Compound  Space group  Case  observed  Theory  Remark  Result
Si<sub>3</sub>Ge  P3m1  -  -  PBEsol  -  volume per atom 21 Å³/atom
tantalum disulfide  R-3m  sheet, 4 layers  TaS2 (P63/mmc): work function 5.6 eV  rev-vdW-DF2  -  workfunction 5.2 eV
CuNi<sub>2</sub>I<sub>6</sub>  C2/m  -  -  WC  not the ground state  calculated energy band gap 0.0 eV
MnFeP<sub>2</sub>S<sub>6</sub>  C2  sheet, 2 layers  -  HSEsol  -  magnetic moment 0.9 μ_B/atom
CdHgSTe (11-20)  R3m  6.6 Å film  -  PBEsol  -  ionisation energy 5.4 eV
Li<sub>2</sub>TaNbO<sub>6</sub> (010)  Amm2  6.6 Å film  -  LDA  -  calculated minimum direct band gap 3.742 eV
SnSi<sub>5</sub>Ge<sub>6</sub>  P3m1  neutral v<sub>Ge</sub> defect (site 5 of 6), 48-atom cell  -  B3LYP  doubtful: the moment doesn't fit the electron count, so bands are partly filled on this k-mesh  calculated E<sub>LUMO</sub> − E<sub>HOMO</sub> 0.000 eV; net spin magnetisation per cell 0.983 μ_B; largest atomic spin magnetic moment 0.118 μ_B
TaTi<sub>3</sub>N<sub>4</sub>  P-3m1  neutral Ta<sub>Ti</sub> defect (site 2 of 2), 32-atom cell, from the pure elements  -  PBE  -  E<sub>form</sub> 1.4 eV
In2Ga2AsN3  Fmm2  -  -  PBE  -  enthalpy of formation -0.1 eV per atom
SnSiO<sub>4</sub>  C222<sub>1</sub>  -  -  MACE-MPA-0 (machine-learned potential)  -  volume per atom 18 Å³/atom
TaNbN<sub>2</sub> (100)  Amm2  4.4 Å film  -  PET-OMat-S (machine-learned potential)  -  surface energy γ 2.6 J m⁻²
tantalum hemicarbide  -  (10-10) film, about 11 Å thick, with Nb for the outermost Ta  -  rev-vdW-DF2  -  workfunction 3.4 eV
RuMo  R-3m  (11-20) surface, 9.7 Å film  -  PBE  -  electronic density of states near the Fermi level (within about 0.2 eV) 1.105 states/eV per atom
Zn<sub>5</sub>S<sub>3</sub>Te<sub>2</sub> (100)  C2  4.5 Å film  -  PBEsol  -  ionisation energy 5.9 eV
tetradymite-type Sb<sub>2</sub>SeTe<sub>2</sub>  -  sheet, 1 layer  bulk Sb2SeTe2 (R-3m): band gap 0.34 eV (296 K, optical transmission)  RPBE+D3(BJ)  -  calculated minimum direct band gap 0.999 eV
Mn<sub>2</sub>CoIrSi<sub>2</sub>  Pmc2<sub>1</sub>  -  -  PBEsol  doubtful: it includes the strain energy of another functional's geometry  mixing enthalpy with respect to Pnma MnCoSi and Pnma MnIrSi 13.24 meV/atom
Ag<sub>5</sub>HgSn<sub>2</sub>  Pm  Cd<sub>Sn</sub> defect (site 1 of 2), 1 in 8  -  PBEsol  -  electronic density of states near the Fermi level (within about 0.4 eV) 0.252 states/eV per atom
WMoS2Se2  Pm  sheet, 2 layers  -  PBE+D3(BJ)  -  energy of cleavage 0.6 J m⁻²
Zr<sub>3</sub>TiN<sub>4</sub>  R-3m  Hf<sub>Zr</sub> defect (site 2 of 2), 1 in 12  -  PET-OMat-S (machine-learned potential)  -  substitution energy -0.1 eV
Ni<sub>2</sub>GeSi  -  (010) film, about 12 Å thick (on the ordered crystal's own axes), with Ti for the outermost Ge  -  r2SCAN  -  magnetic moment 0.1 μ_B/atom
Ge<sub>5</sub>C  I-4m2  -  -  PBEsol  -  electronic density of states near the Fermi level (within about 0.2 eV) 0.116 states/eV per atom
YLuO<sub>3</sub> (11-20)  P6<sub>3</sub>/mmc  7.3 Å film  -  PBEsol  -  EA 1.8 eV
InBAs<sub>2</sub>  P3m1  neutral O<sub>i</sub> defect, 36-atom cell  -  PBEsol  -  largest host-atom relaxation distance 0.219 Å
YScGaN<sub>3</sub>  P3m1  S<sub>N</sub> defect (next to 3 Ga and 3 Y), under -3% of biaxial strain in the (0001) plane, 1 in 12  -  PBE  -  lattice parameter a 3.170 Å; unit-cell edge length c 8.120 Å; mean distance between the dopant and its 6 nearest neighbours 2.444 Å; lattice volume change on a per-atom basis 3.006 %